Simulation summary

## GaInSe2, isolated sheet, bilayer, parallel stacking, Se over Ga
PBE+D3(BJ) results
remark: doubtful
IP: 5.4 eV

## BiSbTe3, isolated sheet, bilayer, one layer rotated by 180°, Te over deeper-lying Te
HSE06@PBE results
CBM depth below vacuum: 4.1 eV

## tantalum disulphide, isolated sheet, bilayer, parallel stacking, S over Ta
PBE+D3(BJ) results
work function: 5.1 eV

## tetragonal strontium titanium oxide (P4mm)
PBEsol results
ΔEf: -3.3 eV/atom
experiment: SrTiO3 (Pm-3m): formation enthalpy -400.9 kcal/mol (298 K)

## AlAsS2Se2 (P-4)
PET-MAD-S 1.6+D3(BJ) (machine-learned potential) results
modulus of rigidity (Hill average): 7.30 GPa
Young's modulus (Voigt–Reuss–Hill average): 19.38 GPa
single-crystal elastic constant C11: 63.95 GPa
single-crystal elastic constant C12: 1.10 GPa
single-crystal elastic constant C13: 11.31 GPa
single-crystal elastic constant C33: 17.39 GPa

## SnSSe, sheet, two layers, parallel, S over S
PBE+D3(BJ) results
unit-cell parameter a: 3.744 Å
mean nearest-neighbour distance: 2.639 Å
thickness d from the bottommost to the topmost atom: 8.993 Å
centre-to-centre interlayer spacing: 5.917 Å

## orthorhombic NiPdPtMn (Pmmm)
r2SCAN results
magnetic moment: 1.3 μ_B/atom

## 3R-WS2 (R3m)
PET-OMat-S+D3(BJ) (machine-learned potential) results
volume per atom: 18 Å³ per atom
experiment: volume 17.74 Å³/atom (diffraction)

## GaInSeTe, isolated sheet, bilayer, one layer rotated by 180°, Se at the hollow site
HSE06@PBE results
computed Eg: 1.6 eV

## PbGeSn2S2Se2 (P4/mmm), 2 + 2 superlattice
HSE06 results
remark: doubtful: the step to a band edge, which was taken from another method's bands, may not hold here
computed Eg: 0.0 eV

## tetragonal PrSbTe (P4/nmm)
PBEsol results
unit-cell parameter a: 4.306 Å
lattice constant c: 9.156 Å
ρ: 7.634 g/cc
mean nearest-neighbour distance: 3.120 Å
average nearest-neighbor distance around Sb (CN = 8): 3.184 Å

## W3Mo (P2/m)
PBEsol results
remark: doubtful: the k-mesh, or the interpolation on it, may be too coarse
unit-cell parameter a: 2.735 Å
unit-cell parameter b: 4.442 Å

## indium(II) selenide, isolated sheet, bilayer, 180° twist, Se on top of Se
HSE06@PBE results
CBM depth below vacuum: 4.3 eV

## monoclinic WMoTa2CN (Pm), superlattice with 1/1 periodicity
r2SCAN results
volume per atom: 13 Å³ per atom

## orthorhombic AgAl (Pbcm), superlattice with 2/2 periodicity
WC results
DOS within ~0.4 eV of EF: 0.255 states/eV per atom

## antifluorite disodium selenide (Fm-3m)
GW (G0W0@PBE) results
computed Eg: 3.7 eV

## monoclinic AlInScN3 (Cm)
PBE results
ΔEf: -1.0 eV/atom

## orthorhombic VTi2ZrGe4 (Pmmm)
PET-OMAD-S (machine-learned potential) results
ΔEf: -0.5 eV/atom

## orthorhombic CoFe6Mn (Amm2)
MEAM (force field) results
bulk modulus K: 179 GPa

## Cd4S2TeSe (P-4m2), 1 + 1 superlattice
PET-MAD-S 1.6 (machine-learned potential) results
ΔEf: -0.7 eV/atom

## orthorhombic nickel monogermanide (Pnma)
PBEsol results
ΔEf: -0.3 eV/atom

## MoSeTe, isolated sheet, bilayer, parallel stacking, Te over Se
vdW-DF results
remark: doubtful
IP: 5.7 eV

## GST-124, isolated sheet, bilayer, 180° twist, Te on top of Te
TPSS results
remark: doubtful
work function: 4.2 eV

## hcp Al (P63/mmc)
PBEsol results
DOS within ~0.4 eV of EF: 0.420 states/eV per atom
intraband plasma frequency ωp (isotropic average): 12.78 eV
intraband plasma energy for polarisation parallel to the basal plane: 12.46 eV
c-axis Drude plasma frequency: 13.39 eV
ρ × λ (directional average): 4.748 10⁻¹⁶ Ω m²
ρλ figure of merit for basal-plane transport: 4.974 10⁻¹⁶ Ω m²
experiment: Al (Fm-3m): plasma energy 14.98 eV, plasma energy 12.5 eV (298 K, intraband Drude strength, optical), plasma energy 15.2 eV (from fit of measured dielectric function to free-electron model, optical), product of resistivity and mean free path 7.6 10⁻¹⁶ Ω m² (single crystal, by Fuchs' model, residual resistivity against thickness)